First-principles data

Calculations on triclinic CaGe2O5 with HSE06 yield an a of 5.454 Å, a unit-cell parameter b of 5.517 Å and a c-axis lattice parameter of 6.905 Å. Experiment gives it c = 6.862 Å (powder X-ray diffraction, on the paper's own axes).